DFT results

Q: What does r²SCAN give for ZrCo2SiGe in I4mm?
A: The calculated energy gap is 0.00 eV.

In experiments on C5H12N2S (P21/c) at ambient pressure, the volume is 9.82 Å³/atom (293 K, diffraction).
Task: estimate the rVV10 result for C5H12N2S in P21/c (at 2 GPa) (remark: doubtful: the cell isn't fully relaxed).
Answer: average volume per atom 7.8 Å3/atom

Q: What does HSE06 give for In2Ga4AlP7 in R3m?
A: The calculated direct band gap is 2.013 eV.

Task: estimate the r²SCAN result for Gd2S2Te in P-3m1 (on the lattice of Ac2S2Te).
Answer: magnetic moment per atom 2.80 μB per atom

Q: What does OFR2 give for Ti2HfC in P63/mmc?
A: The DOS near EF (about ±0.2 eV) is 0.638 states/eV per atom.

Q: What does r²SCAN give for potassium hexafluorophosphate in R-3 (+5.4% shear strain between [0001] and [11-20])?
A: The electron band mass is 0.60 m_e.

Q: What does MACE-MPA-0 (machine-learned potential) give for MoPt2Cu in I4/mmm?
A: The average volume per atom is 14.5 Å3/atom.

When MnSe2 (P-3m1) is measured, the saturation moment per atom is 1.3 μB (monolayer, film, approximate, MBE-grown on GaSe-seeded GaAs).
Task: estimate the LDA result for manganese diselenide in P-3m1 (spins parallel).
Answer: magnetic moment per atom 0.88 μB per atom

Task: estimate the r²SCAN result for GaIn4P2As3 in R3m.
Answer: electron band mass 0.03 m_e

Q: What does HSE06 give for PtZr3Se6Te2 in P3m1 (at 4.5 GPa)?
A: The calculated energy gap is 0.00 eV.

When CoCr0.25Ga0.75 (alloy) at ambient pressure is measured, the saturation moment per atom is 0.35 μB (0 K, quenched, bulk magnetic measurements).
Task: estimate the PBEsol result for CrCo4Ga3 in P4/mmm (at 8 GPa).
Answer: magnetic moment per atom 0.43 μB per atom

Q: What does r²SCAN give for KMgAsO4 in I-4?
A: The θD from the mean sound velocity is 266.9 K.

Task: estimate the rev-vdW-DF2 result for Se2S in P21 (-3.6% biaxial strain in the (001) plane) (remark: doubtful: it relaxed to a cell whose proportions differ from the given one's by over 8%).
Answer: hole conductivity effective mass (directional harmonic mean) 0.513 m_e, elastic strain energy 7.416 meV per atom and mean in-plane stress (negative in compression) -1.333 GPa

Q: What does PET-OMat-S (machine-learned potential) give for Ir7Pd2 in P-62m?
A: The lowest zone-center optical phonon frequency (negative if imaginary) is 70.12 cm-1.

Q: What does PBEsol give for LiAuH2S2 in Pm (at 12 GPa)?
A: The average volume per atom is 11.8 Å3/atom.

Q: What does r²SCAN give for Ta5WCo4 in P4/mmm?
A: The calculated energy gap is 0.00 eV.

Q: What does TM give for CuGa2PS2 in I-4m2 (+3% uniaxial strain along [001])?
A: The hole conductivity effective mass (directional harmonic mean) is 0.372 m_e, the elastic strain energy is 3.201 meV per atom and the uniaxial stress (tension positive) is 1.853 GPa.

Q: What does HLE17 give for Fr2NiH4 in I4/mmm?
A: The threshold energy for strong absorption (10 per micrometer) is 4.402 eV, the R(589 nm) is 7.799 %, the RI at 589 nm is 1.775, the Im(ñ) at 589 nm is 0.001, the RI at 193 nm is 1.618 and the Im(ñ) at 193 nm is 0.223.

Q: What does RPA@r2SCAN give for BiMoN2 in R-3m (remark: doubtful: it includes the strain energy of another functional's geometry)?
A: The ΔEf is 0.37 eV per atom.

Q: What does r²SCAN give for a sheet of SnZnSe2?
A: The unit cell dimension a is 3.996 angstrom, the mean nearest-neighbour (NN) spacing is 2.554 angstrom, the vertical distance between the top and bottom atoms is 4.891 angstrom, the shortest Se–X distance (X in the first shell) is 2.370 angstrom and the maximum first-shell Se–neighbour separation r_max is 2.737 angstrom.

Q: What does r2SCAN+D3(BJ) give for C4H5BrClN3 in P-1 (remark: doubtful)?
A: The hole conductivity effective mass (directional harmonic mean) is 1.636 m_e.

In experiments on unstrained FeAl (Pm-3m), the ordered moment is 0 μB (for Fe).
Q: What does r²SCAN give for FeAl in Pm-3m (+1% uniaxial strain along [110])?
A: The DOS near EF (about ±0.2 eV) is 1.002 states/eV per atom, the average band velocity magnitude at EF is 3.042 10⁵ m/s, the spin polarization near the Fermi level is -81.91 %, the largest local magnetic moment (spin contribution) is 0.897 μB, the elastic strain energy is 0.153 meV per atom and the uniaxial stress (tension positive) is -0.429 GPa.

Q: What does r²SCAN give for NaAg2AlCl6 in R3 (+1.6% biaxial strain in the (10-10) plane)?
A: The hole conductivity effective mass (directional harmonic mean) is 4.212 m_e, the elastic strain energy is 1.189 meV per atom and the mean in-plane stress (negative in compression) is 0.653 GPa.

Task: estimate the SevenNet-l3i5 (machine-learned potential) result for Ir3Ge in Fm-3m.
Answer: ΔEf 0.16 eV per atom

Task: estimate the PET-MAD-S 1.6 (machine-learned potential) result for Hf5C4O in R-3m (-3% uniaxial strain along [11-20]).
Answer: average volume per atom 12.2 Å3/atom

Task: estimate the HSE06 result for La2ZnPtO6 in C2/m.
Answer: calculated direct band gap 3.407 eV and hole conductivity effective mass (directional harmonic mean) 1.733 m_e

Task: estimate the PET-OMat-S (machine-learned potential) result for MgNa2SnS4 in I-4 (on the lattice of MgNa2SnSe4) (remark: doubtful: it relaxed to a cell whose proportions differ from the given one's by over 8%).
Answer: bulk modulus B 15 GPa

Q: What does vdW-DF-C09 give for BaPbHgO2Br2 in Cm?
A: The average volume per atom is 24.2 Å3/atom.

Q: What does HSE06 give for BiGaCl6 in R-3?
A: The bulk modulus B is 24 GPa.

In the lab, Ba2ZnBi2 (Ibam) shows a = 7.28, b = 14.325, c = 7.089 Å (200 K, diffraction, on the paper's own axes).
Task: estimate the HSE06 result for Ba2ZnBi2 in Ibam.
Answer: unit cell dimension a 7.355 angstrom, lattice parameter b 14.46 angstrom, lattice parameter c 7.140 angstrom, density 6.633 g/cc, mean nearest-neighbour (NN) spacing 3.084 angstrom and shortest Ba–X distance (X in the first shell) 3.415 angstrom

Q: What does PBEsol give for CaRhCoP2 in I-4m2?
A: The polycrystalline transverse sound velocity is 3.615 km/s and the θD from the mean sound velocity is 490.1 K.

Q: What does PBEsol give for CaCoPtSi2 in I-4m2?
A: The bulk modulus B is 120 GPa.